DFT results

rigid-ion Morse (force field) gives SrBa4O5 (C2/m) a lowest optical phonon at the zone centre (negative if imaginary) of 66.09 cm⁻¹.
rMGGAC gives wurtzite ZnTe (No. 186) a calculated smallest direct gap of 2.551 eV. As measured, ZnTe (P63mc) has a band gap of 2.3 eV (nanostructure, micro-photoluminescence of single nanowires at room temperature).
DFT-PBEsol predicts that L10 NiPt (P4/mmm) has a volume of 12.8 Å³ per atom.
WC gives rhombohedral Ti3Si4C7 (No. 160) (at 1.5 GPa) a calculated smallest direct gap of 1.169 eV.